Calculated properties

V5Nb3 (P4/mmm), on the lattice of V5Mo3 / TPSS / theoretical band gap 0.00 eV
beta-Ga₂Se₃ (Cc, No. 9), sheared by +3.6% between the [100] and [010] axes / HSE06 / theoretical band gap 2.10 eV; vs experiment: unstrained Ga2Se3 (β, Cc): band gap = 1.98 eV (300 K, indirect, optical absorption)
CoNiSi (Pnma, No. 62), P = 20 GPa / mTASK / theoretical band gap 0.00 eV
kesterite Cu₂ZnGeS₄, uniaxial strain ∥ [110]: -2% / HSE06 / theoretical band gap 1.99 eV; vs experiment: unstrained Cu2ZnGeS4 (I-4): band gap = 2.11 eV (10 K, optical transmission)
Ir₂PtNi (Pmm2, No. 25) / MS-PBEl / theoretical band gap 0.00 eV
W₂Mo₂Se₃Te₅ (P3m1, No. 156), biaxially strained by -3% in the (0001) plane / r2SCAN+rVV10 / theoretical band gap 0.73 eV
Ta2Nb3Pd (Cmmm) / PBEsol / theoretical band gap 0.00 eV
MgGeBi₂ (P4/mmm, No. 123), same cell size and shape as MgSnBi₂ / MS-B86bl / theoretical band gap 0.00 eV
Au5Bi (P2/m) / WC / theoretical band gap 0.00 eV
InB₂As₃ (P6₃mc, No. 186) / HSE06 / theoretical band gap 0.00 eV
AlSn (P-6m2) / HSE06 / theoretical band gap 0.00 eV
HgCl₂ (Pnma, No. 62) / HSE06+D3 / theoretical band gap 4.35 eV; vs experiment: band gap = 4.4 eV
Nb₂TaW₆ (C2/m, No. 12) / HSE12 / theoretical band gap 0.00 eV
Bi₂InS₄I (C2/m, No. 12), biaxially strained by +3% in the (001) plane / r2SCAN50 / theoretical band gap 4.19 eV
C18H10S4 (P-1), at 6 GPa / DD-RSH-CAM / theoretical band gap 1.13 eV
CdSn₄Se₅ (I4/m, No. 87), biaxially strained by +1.5% in the (001) plane / r2SCAN (remark: doubtful: the cells may differ in a second way, such as a distortion that only some of them made, so their differences needn't come from the stated change) / theoretical band gap 0.39 eV
CI2OS (P21/c) / HSE06+D3(BJ) / theoretical band gap 2.90 eV
inverse perovskite Sr₃GeO (Pnma, No. 62) / HSE06 / theoretical band gap 0.86 eV
Re2Sn3Te10 (P-3m1) / HSE06 / theoretical band gap 0.00 eV
La₂Cu₂O₅ (Pbam, No. 55), biaxially strained by +2.4% in the (001) plane / HSE06 / theoretical band gap 0.00 eV
AgCu₂AsSe₄ (P-42m, No. 111) / LDA / theoretical band gap 0.00 eV
Y₂Ni₂Zn (Immm, No. 71), sheared by +0.75% between the [100] and [010] axes / SCAN+rVV10 / theoretical band gap 0.00 eV
Rb₂CuVCl₆ (P-3m1, No. 164) / PBEsol+SOC / theoretical band gap 0.00 eV
BaScSiF (P4/nmm, No. 129) / HSE06 / theoretical band gap 1.38 eV